Computed values

trigonal ordered CuGa$_{0.5}$Al$_{0.5}$O$_{2}$ (P$\bar{3}$m1, no. 164), temperature: 300, bands: hse06, carriers: holes, doping: 19; perturbation theory (r2SCAN); electronic permittivity, as AMSET was given it: 5.4
Ho6ZnSe4 (Cmcm); r2SCAN+rVV10; volume: 24.2 Å³ per atom
Mg3ZnSe4 (Pmn21); r²SCAN; formation energy: -1.31 eV per atom
Mn2FeSi (F-43m); r2SCAN+DMFT at 600 K with a fixed double counting; paramagnet's gap in DMFT's optics: 0.0 eV; reflectance at 5000 nm by DMFT: 63 %; solar absorptance of a flat surface by DMFT: 36.5 %
monoclinic SrCaCrNbO$_{6}$ (Pc, no. 7); r2SCAN+U; energy given off in reacting with ice: 0.04 eV per molecule
Ca7In3N2 (Cmmm); r²SCAN; volume: 24.6 Å³ per atom
monoclinic lutetium zirconium oxide (Lu$_{2}$ZrO$_{5}$) (C2/c, no. 15), temperature: 300; Boltzmann equation in r2SCAN; mean lattice thermal conductivity at 300 K by the Boltzmann equation in r2SCAN: 5.67 W/(m K); lattice thermal conductivity in its worst direction at 300 K by the Boltzmann equation in r2SCAN: 5.36 W/(m K); ratio of the best direction's lattice thermal conductivity to the worst's at 300 K by the Boltzmann equation in r2SCAN: 1.12; mean width of the phonons, as a share of their frequency, in r2SCAN at 300 K: 2.1 %; share of the lattice thermal conductivity that is tunnelling between modes at 300 K by the Boltzmann equation in r2SCAN: 6.32 %
M'-LuTaO4 (P2/c); r2SCAN+U; volume: 11.9 Å³ per atom [experiment: volume 11.92 Å³/atom (diffraction)]
rhombohedral TiNb$_{4}$Mo$_{3}$ intermetallic (R$\bar{3}$m, no. 166), (01$\bar{1}$2) slab; GGA-PBEsol; work function: 3.96 eV
rhombohedral MgFeTi(PO$_{4}$)$_{3}$ (R3c, no. 161); r2SCAN+U; formation energy: -2.65 eV per atom
monoclinic praseodymium nickel zirconium oxide (Pr$_{2}$NiZrO$_{6}$) (P2$_{1}$/c, no. 14); r2SCAN+U (remark: 4f moments left out); largest atomic moment: 1.71 μB; magnetisation: 0.00 T; lead of parallel spins over the best other order: -4 meV per magnetic atom
Cd3Nb6O11 (P-3m1); HSE06, on the structure from r2SCAN+rVV10; electronic permittivity in HSE06: 7.55
monoclinic lithium lanthanum niobium oxide (LiLa$_{2}$NbO$_{6}$) (P2$_{1}$/c, no. 14); Boltzmann equation in r2SCAN+U; share of the lattice thermal conductivity that is tunnelling between modes at 300 K by the Boltzmann equation in r2SCAN+U: 24.71 %; ratio of the best direction's lattice thermal conductivity to the worst's at 300 K by the Boltzmann equation in r2SCAN+U: 1.39; lattice thermal conductivity in its worst direction at 300 K by the Boltzmann equation in r2SCAN+U: 1.63 W/(m K); mean width of the phonons, as a share of their frequency, at 300 K by the Boltzmann equation in r2SCAN+U: 5.36 %; mean lattice thermal conductivity at 300 K by the Boltzmann equation in r2SCAN+U: 2.02 W/(m K); mean lattice thermal conductivity in r2SCAN+U at 300 K in grains of 20 nm: 1.33 W/(m K)
tetragonal sodium hexafluorostannate (P4$_{2}$/mnm, no. 136); r2SCAN0; calculated least direct gap: 9.21 eV; density: 3.68 g/cm³; energy above competing phases: -63 meV/atom [experiment: Na2SnF6 (tetragonal): density 3.64 g/cm³]
monoclinic tantalum nickel arsenide (Ta$_{2}$NiAs) (P2$_{1}$/m, no. 11), (11$\bar{2}$) slab, no spin; GGA-PBEsol; surface energy: 1.97 J/m²
orthorhombic Ga$_{4}$Sb$_{2}$O$_{9}$ (Pbam, no. 55), (010) slab; r²SCAN; ionization potential: 6.38 eV
cubic potassium sodium antimonide (KNa$_{2}$Sb) (Fm$\bar{3}$m, no. 225), (111) slab; r²SCAN; surface energy: 0.33 J/m²
rhombohedral iron beryllium boride (Fe$_{2}$Be$_{3}$B) (R$\bar{3}$m, no. 166); r2SCAN, with independent particles; film's extinction coefficient k at 248 nm: 1.90; film's refractive index n at 248 nm: 2.12
orthorhombic scandium cobalt phosphide (Sc$_{3}$Co$_{4}$P$_{4}$) (Immm, no. 71); r²SCAN; formation energy: -1.07 eV per atom
Ba2In7Ge (P-4m2); r²SCAN; formation energy: -0.47 eV per atom
monoclinic copper zinc indium sulfide (Cu$_{2}$ZnIn$_{2}$S$_{5}$) (Cm, no. 8); HSE06+D3; volume: 20.4 Å³ per atom
SrPd5 (P6/mmm); r²SCAN; volume: 18.6 Å³ per atom [experiment: volume 18.37 Å³/atom (diffraction)]
rhombohedral Sr$_{2}$PtGa intermetallic (R3m, no. 160); Eliashberg theory (on r2SCAN's linear response, with PBEsol's spin-orbit correction); product of λ and the phonons' mean square energy in r2SCAN, with any correction for spin-orbit coupling: 55 meV²; logarithmic mean energy of the phonons that couple in r2SCAN, with any correction for spin-orbit coupling: 8.3 meV
orthorhombic aluminum tantalate (Pbcn, no. 60); Boltzmann equation in r2SCAN; share of the lattice thermal conductivity that is tunnelling between modes at 300 K by the Boltzmann equation in r2SCAN: 5.57 %; ratio of the best direction's lattice thermal conductivity to the worst's at 300 K by the Boltzmann equation in r2SCAN: 2.01; lattice thermal conductivity in its worst direction at 300 K by the Boltzmann equation in r2SCAN: 6.96 W/(m K); mean width of the phonons, as a share of their frequency, at 300 K by the Boltzmann equation in r2SCAN: 1.23 %; mean lattice thermal conductivity at 300 K by the Boltzmann equation in r2SCAN: 11.17 W/(m K); mean lattice thermal conductivity in r2SCAN at 300 K in grains of 20 nm: 4.62 W/(m K) [experiment: AlTaO4 (C2/m): thermal conductivity 3.9 W/(m K) (polycrystal, 94.5% dense, 298 K, laser flash with DSC heat capacity)]
wurtzite indium phosphide; HSE; net magnetic moment: 0.00 μB per atom
pyroxene SrCoGe$_{2}$O$_{6}$; r2SCAN+U; bulk modulus: 109 GPa
orthorhombic tin disulfide (Fdd2, no. 43); HSE06+D3; calculated band gap: 3.25 eV [experiment: SnS2 (P-3m1): band gap 2.28 eV (single crystal, p-type, halogen-free vapor transport, 5% excess sulfur)]
orthorhombic lanthanum nickel germanide (LaNi$_{5}$Ge$_{2}$) (Immm, no. 71); r²SCAN; volume: 14.6 Å³ per atom
alpha-tungsten trioxide (P4/nmm, no. 129); Boltzmann transport with scattering in proportion to the density of states (r2SCAN's bands fitted to HSE06's, with spin-orbit coupling); Seebeck coefficient with 10²¹ electrons per cm³ at 600 K, with scattering in proportion to the density of states: -23 μV/K; Seebeck coefficient with 10²¹ holes per cm³ at 600 K, with scattering in proportion to the density of states: 120 μV/K
Mg3Ir2P2 (C2/m), (31-1) surface; r²SCAN; surface energy: 0.72 J/m²
molybdenite (molybdenum disulfide) (P6$_{3}$/mmc, no. 194); r2SCAN+rVV10; formation energy: -0.99 eV per atom [experiment: formation enthalpy -275.7 kJ/mol (hexagonal, 298 K)]
orthorhombic CuIn$_{3}$Sb$_{2}$Te$_{2}$ (Fmm2, no. 42); r2SCANh; calculated least direct gap: 0.62 eV; calculated band gap with spin-orbit coupling: 0.48 eV; density: 5.75 g/cm³; energy above competing phases: 30 meV/atom